With revTPSS, we obtain for copper tantalum sulfide (Cu$_3$TaS$_4$) (No. 215) a theoretical VBM–CBM gap of 0.55 eV. In the lab, it shows an optical gap of 2.7 eV (at an unstated temperature, by optical absorption). Calculations on HgCs$_2$ClBr$_3$ (No. 71) with r2SCAN yield a frequency of the lowest Γ-point optical mode (negative values denote imaginary frequencies) of 31.74 1/cm, a relative permittivity ε$_r$ (electronic contribution, averaged over directions) of 3.364 and a n$_{avg}$ (long-wavelength limit, mean over directions) of 1.834. Calculations on cobalt boride (CoB) (No. 63) (+2.25% shear, axes [010] and [100]) with r2SCAN yield a frequency of the lowest Γ-point optical mode (negative values denote imaginary frequencies) of 193.0 1/cm. With r2SCAN+rVV10+SOC, we obtain for ZnCd$_5$S$_3$Se$_3$ (No. 146) a theoretical smallest valence-to-conduction band gap at the same k-point of 1.079 eV. With HSE06, we obtain for Nb7Ge (Pm-3) a volume per atom of 17.6 Å3/atom. With LDA, we obtain for PdRbO$_6$Br (No. 149) (remark: without LO-TO splitting) a highest-frequency Γ mode without LO–TO splitting of 670 1/cm. Calculations on tungsten aluminum germanide (W$_6$AlGe) (No. 200) with PBEsol (remark: without LO-TO splitting) yield a highest-frequency Γ mode without LO–TO splitting of 349 1/cm. With r2SCAN, we obtain for cesium yttrium mercury fluoride (CsYHgF$_6$) (No. 149) (-1% strain applied along the [0001] axis) a mean strain normal to the load axis of 0.195 %. Calculations on O (No. 63) (at 3 GPa) with vdW-DF-cx yield a frequency of the lowest Γ-point optical mode (negative values denote imaginary frequencies) of 136.7 1/cm. Calculations on ScAlN2 (P4/nmm) with HSE06 yield a theoretical density of 4.187 g/cm^3, a mean nearest-neighbour distance of 2.004 Å, a unit-cell edge length a of 3.069 Å, a lattice parameter c of 8.419 Å and a ⟨d⟩ from the Al site to its 6 NNs of 2.110 Å. With r2SCAN, we obtain for the Ti-Rh-Ni-Cu compound TiRhNiCu (No. 47) (with the lattice vectors of HfRhNiCu) a frequency of the lowest Γ-point optical mode (negative values denote imaginary frequencies) of 123.5 1/cm. With ωB97X, we obtain for LiScSn2O6 (R3) a theoretical VBM–CBM gap of 9.26 eV. With AM05, we obtain for VTlF3 (Pm-3m) a net magnetization of 0.00 Bohr magnetons per atom. Calculations on In2HgTe2 (P21/m) with r2SCAN yield a volume per atom of 31.1 Å3/atom. Calculations on Al$_4$In$_2$P$_5$As (No. 156) (with the lattice vectors of Ga$_2$Al$_4$P$_5$As) with r2SCAN yield a total (electronic + ionic) dielectric constant of 10.0. Calculations on Mg2Cd2Te3S (Pm) with PBEsol yield a volume per atom of 33.0 Å3/atom.